DFT results

r2SCAN+rVV10 gives Pb2SnSTe2 [P3m1] an energy of formation of -0.48 eV per atom.
DFT-r2SCAN gives ZnN6 [C2] a lattice constant a of 10.97 Å, a lattice constant b of 5.633 Å, a lattice constant c of 7.184 Å, a density of 2.516 g/cm³, a mean distance to the nearest neighbour of 1.279 Å and a β of the conventional cell of 117.4 °.
DFT-PBEsol gives Mg2SiO4 [Cmc21] (+2.4% (001) biaxial strain) (remark: without LO-TO splitting) a top optical phonon of 875 cm⁻¹. When unstrained Mg2SiO4 (spinel, Fd-3m) is measured, the highest zone-centre phonon is 837 cm⁻¹ (powder, micro-Raman).
DFT-PBEsol gives Sc4Cu3Ag [Im-3m] a longitudinal speed of sound in a polycrystal of 5.103 km/s, a transverse speed of sound in a polycrystal of 2.634 km/s and an elastic Debye temperature of 339.1 K.
DFT-HSE06 gives RbSbO2 [C2/c] a computed smallest direct gap of 3.229 eV.
MS1 predicts that MnBeZn2O4 [I-42m] has a largest spin moment on one atom of 4.447 μB.
rigid-ion Morse (force field) gives cassiterite (SnO2) a volume of 12.0 Å³ per atom. Measurements on it find a volume of 11.91 Å³/atom (diffraction).
PBEsol+U predicts that EuLiSF [P4/nmm] has a largest spin moment on one atom of 6.738 μB.
PBEsol on HSE06 bands + SOC gives SnSiGe2 [P-4m2] a hole mobility at 300 K (in the basal plane) of 3394 cm²/(V s) and a hole mobility at 300 K (in the strained plane, on average) of 3394 cm²/(V s).
DFT-PBEsol gives chalcopyrite InGaP2 (remark: doubtful) a mean electronic relative permittivity of 11.08 and a long-wavelength refractive index (mean over directions) of 3.329.
TASK gives BeZnTe2 [R3m] (+2.4% biaxial strain in the (0001) plane) a computed band gap of 3.01 eV.
DFT-HSE06 gives Ti2Au2In3Ga [Fmmm] a density of states within about 0.4 eV of the Fermi level of 0.437 states/eV per atom, a shear modulus (Hill average) of 44.17 GPa, a Young's modulus (Hill average) of 117.2 GPa, a highest zone-centre vibration of the computed cell of 253.2 cm⁻¹, an energy of mixing from TiAuIn2 and TiAuGa2 in the P4/mmm structure of 25.36 meV/atom and a Poisson's ratio (Hill average) of 0.326.
DFT-PBEsol predicts that PrNiB2 [Amm2] has a lattice constant a of 3.832 Å, a lattice constant b of 4.920 Å, a lattice constant c of 5.824 Å, a density of 6.692 g/cm³ and a mean distance to the nearest neighbour of 1.978 Å.
DFT-r2SCAN predicts that HgTe [F-43m] (-1.5% biaxial strain in the (001) plane) (remark: without LO-TO splitting) has a top optical phonon of 106 cm⁻¹. Experiment gives HgTe (zinc blende, F-43m) a highest zone-centre phonon of 116 cm⁻¹ (film, 1.5 K, resonant Raman scattering).
DFT-HSE06 gives ScInN2 [Pmmn] (-2% strain applied along the [001] axis) a computed band gap of 3.01 eV.
BLYP predicts that Cu2ScAlSe4 [I-42m] (+0.5% (001) biaxial strain) has an energy relative to the unstrained cell of 0.252 meV/atom and a mean in-plane stress, positive in tension of 0.338 GPa.
SevenNet-l3i5 (machine-learned potential) predicts that Hf3TaP4 [P3m1] has an energy of formation of -1.19 eV per atom.
DFT (LDA) gives Na2HgSnSe2S2 [C2] (remark: doubtful: it includes the strain energy of another functional's geometry) an energy of mixing from Na2HgSnSe4 and Na2HgSnS4 in the I-4 structure of 1.241 meV/atom.
DFT-HSE06 predicts that Ta2Mn3Si [R-3m] (remark: doubtful) has an energy of formation of 0.03 eV per atom.
DD-r2SCANH gives Mg2AgInSe4 [I-42m] ((100) plane strained biaxially by +1.5%, remaining dimensions unchanged) a computed band gap of 2.58 eV.
r2SCAN+D3(BJ)-ATM gives CsLi2F3 [I4/mmm] a volume of 13.2 Å³ per atom.
DFT (LDA) predicts that Hf3ZrO8 [P-4m2] has a computed smallest direct gap of 4.249 eV.
DFT-r2SCAN gives ScB4N5 [I-4m2] a lowest optical phonon at the zone centre (negative if imaginary) of -91.86 cm⁻¹.
GAM predicts that MgHg2ZnSe4 [R3m] (+2.4% strain applied along the [0001] axis) (remark: without LO-TO splitting) has a top optical phonon of 258 cm⁻¹.